## SrLaAgSe3 (space group C2/m)
HSE06 hybrid DFT results
lattice constant a: 18.82 angstrom
cell parameter along the b axis: 4.248 angstrom
lattice constant c: 8.720 angstrom
volumetric mass density: 5.611 g cm⁻³
nearest-neighbor distance averaged over all atoms: 2.889 angstrom
β (conventional cell): 104.1 degrees

## fcc argon
DFT-LDA results
energy relative to hcp: 0.01 meV per atom

## A15 Nb3Ir
PET-OMAD-S (machine-learned potential) results
atomic volume: 17 A^3/atom
experimental value: volume = 16.92 Å³/atom (diffraction)

## ScMnGe (space group Pnma)
r²SCAN+rVV10 results
remark: not the ground state
average DOS within approximately ±0.4 eV of the Fermi level: 0.626 states/eV per atom
spin polarisation near the Fermi level: -33.80 %
maximum local spin moment: 3.832 μ_B

## Hf4Fe3Ir (space group P4/mmm)
r2SCAN meta-GGA results
B_0: 169 GPa

## AgCuPS4 (space group I-4), biaxial ε_∥ = +0.75%, (001) plane
MACE-MPA-0 (machine-learned potential) results
E(ε) − E(0): 0.126 meV per atom
avg. in-plane stress (+ = tension): 0.113 GPa

## boron monoselenide (space group Fm-3m)
r²SCAN+rVV10 results
atomic volume: 13 A^3/atom

## C6H10N2O4 (space group Ibam), at p = 3 GPa
rVV10 results
computed E_g (direct): 1.424 eV

## HfPt2S3Se3 (space group P3m1)
PET-MAD-S 1.6+D3(BJ) (machine-learned potential) results
B_0: 45 GPa

## MoSi2C3 (space group Cmc21)
PBEsol+DMFT results
largest long-lived d-shell local moment in the paramagnetic state: 0.315 μ_B
instantaneous d-shell moment (maximum over sites): 1.794 μ_B
ratio of the quasiparticle effective mass to the band mass: 1.240

## rhombohedral barium bismuthate, -3% [0001] uniaxial strain
HSE06 hybrid DFT results
computed VBM–CBM gap: 1.1 eV

## LuAsO3 (space group R3m)
TASK results
remark: doubtful
harmonic average of the effective mass of holes over crystal directions: 3.080 m₀

## In2B3N4As (space group Imm2), biaxial ε_∥ = +1.5%, (001) plane
DFT-LDA results
remark: doubtful: the k-mesh, or the interpolation on it, may be too coarse
average DOS within approximately ±0.2 eV of the Fermi level: 0.232 states/eV per atom

## Au2CuZn (space group P4/mmm)
r²SCAN+D3(BJ) results
average DOS within approximately ±0.2 eV of the Fermi level: 0.260 states/eV per atom

## TlScF6 (space group R-3)
r2SCAN meta-GGA results
C33: 58.10 GPa
C44: 35.01 GPa
Poisson's ratio (Voigt–Reuss–Hill average): 0.059
polycrystalline longitudinal sound velocity: 2.802 km/s
transverse sound velocity v_t of the polycrystalline aggregate: 1.918 km/s
Debye temperature (elastic): 250.5 K

## TiMo3Se6Te2 (space group Cm)
r²SCAN+D3(BJ) results
volumetric mass density: 6.667 g cm⁻³
nearest-neighbor distance averaged over all atoms: 2.554 angstrom
lattice constant a: 27.49 angstrom
cell parameter along the b axis: 3.342 angstrom
lattice constant c: 5.904 angstrom
β (conventional cell): 102.1 degrees

## ScMn2 (space group Fd-3m)
HISS results
remark: doubtful
min. optical phonon freq. at Γ (imag. as negative): -49.50 1/cm

## y-yttrium pyrosilicate
HSE06 hybrid DFT results
computed VBM–CBM gap: 7.1 eV

## Pb7Bi2 (space group P-31m)
SCAN results
average DOS within approximately ±0.2 eV of the Fermi level: 0.583 states/eV per atom

## RbKC2O2 (space group Cmcm), -1.5% uniaxial strain along [010]
DD-r²SCANH results
computed E_g (direct): 5.208 eV

## Nb2CoAl3 (space group Cmmm)
SOGGA11 results
computed VBM–CBM gap: 0.0 eV

## InSbTe3 (space group Cmc21)
PET-MAD-S 1.6 (machine-learned potential) results
remark: doubtful: it includes the strain energy of another functional's geometry
formation energy per atom: -0.3 eV atom⁻¹

## SrIrNi (space group Imma), +0.8% [100] uniaxial strain
r²SCAN-L results
average DOS within approximately ±0.2 eV of the Fermi level: 0.750 states/eV per atom

## C8H2I4O4 (space group C2/m)
r²SCAN+D3(BJ) results
B_0: 13 GPa

## Zr6PdSn (space group P3)
PET-OMAD-S (machine-learned potential) results
atomic volume: 21 A^3/atom

## Ag2Cr3TaS8 (space group R-3m), ↑↑↓ spin order
HSE06 hybrid DFT results
net magnetization: 0.2 Bohr magnetons per atom

## Rh5Pt (space group Cmmm)
HSEsol results
atomic volume: 13 A^3/atom

## Y5AsSe4 (space group Immm), in the unit cell of Sc5AsSe4
HSE06 hybrid DFT results
computed VBM–CBM gap: 0.0 eV

## LiNbO3-type magnesium titanate, +2.25% [1-100] uniaxial strain
r²SCAN+rVV10 results
harmonic average of the effective mass of holes over crystal directions: 2.073 m₀

## In2ZrCl6 (space group P-31m)
r²SCAN+rVV10 results
lattice constant a: 7.522 angstrom
lattice constant c: 5.801 angstrom
volumetric mass density: 3.116 g cm⁻³
nearest-neighbor distance averaged over all atoms: 2.621 angstrom
smallest first-neighbour distance of zirconium: 2.481 angstrom
longest Zr–X distance (X = first-shell neighbor): 2.481 angstrom

## Ca2Si3O8 (space group C2/m)
SevenNet-l3i5 (machine-learned potential) results
atomic volume: 11 A^3/atom

## Sr2PdH4 (space group I4/mmm)
SevenNet-l3i5+D3(BJ) (machine-learned potential) results
isotropic shear modulus μ (Hill approximation): 18.73 GPa
E_VRH: 47.58 GPa
C11: 63.08 GPa
C12: 20.09 GPa
C13: 22.30 GPa
C33: 55.25 GPa